Simulation summary

- BaSrHfTiO6 in F-43m, -1.5% equibiaxial strain in (001): WC computed smallest direct gap 2.467 eV
- Mg5Cd3S8 in P222, +1% uniaxial strain along [100]: HSE06@PBE computed smallest direct gap 3.394 eV
- SnGeSiN4 in Pm, (100)-plane biaxial strain: -3.6%, cell clamped out of plane: DFT (PBE) computed smallest direct gap 2.074 eV
- Pb2HfTiO6 in Amm2: revPBE computed smallest direct gap 2.355 eV
- In6P5As in Pm: PBEsol+D3(BJ) computed smallest direct gap 0.364 eV
- AlSb in F-43m: PBE0 computed smallest direct gap 2.788 eV; vs expt.: smallest direct gap = 2.32 eV
- GaIn2BN4 in Cm: rSCAN computed smallest direct gap 0.618 eV
- PbSi4C7 in P-6, P = 2 GPa: GW (G0W0@PBE) computed smallest direct gap 0.410 eV
- PbFCl-type BiOBr: PBE0@PBE computed smallest direct gap 3.987 eV; vs expt.: smallest direct gap = 3.0 eV (293 K, optical absorption)
- WMo3SSe7, atomically thin sheet, +1% equibiaxial in-plane strain: HSE06@PBE computed smallest direct gap 1.896 eV
- AgTlGe2O6 in R-3: hybrid DFT (HSE06) computed smallest direct gap 2.064 eV
- PbI2, atomically thin sheet: PBE0@PBE computed smallest direct gap 4.293 eV
- HfSiO4 in Cmmm: GW (G0W0@PBE) computed smallest direct gap 3.764 eV
- Ba2OTe in R-3m, +0.75% biaxial strain in the (11-20) plane: HSE06@PBE computed smallest direct gap 2.273 eV; vs expt.: unstrained Ba2OTe (P4/nmm): band gap = 2.93 eV (single crystal, optical absorption edge)
- HfSnO4 in P-4m2: DFT (PBEsol) computed smallest direct gap 2.030 eV
- tetragonal PbTiO3 in P4mm: GW (G0W0@PBEsol) computed smallest direct gap 4.618 eV
- rock-salt CdS in Fm-3m: DFT (PBE) computed smallest direct gap 1.541 eV; vs expt.: CdS (hexagonal, P63mc): band gap = 2.42 eV
- InBaPI2 in P-6m2, P = 6 GPa: DFT (r2SCAN) computed smallest direct gap 1.221 eV
- MgSn2O3, atomically thin sheet, uniaxial ε = +1% along the shortest lattice translation: DFT (r2SCAN) computed smallest direct gap 2.717 eV
- vacancy-ordered double perovskite Cs2PdCl6: HSE06@PBE computed smallest direct gap 2.712 eV
- ordered Sr0.25Ca0.75F2 in Pm-3m, +3% [111] uniaxial strain: GW (G0W0@PBE) computed smallest direct gap 10.41 eV
- Hf2ZrTiO8 in C222, +3% equibiaxial strain in (001): rev-vdW-DF2 computed smallest direct gap 3.051 eV
- Pb2ZrTiO6 in P4/mmm: DFT (PBEsol) computed smallest direct gap 1.598 eV
- B2NP in Cmm2: DFT (r2SCAN) computed smallest direct gap 1.317 eV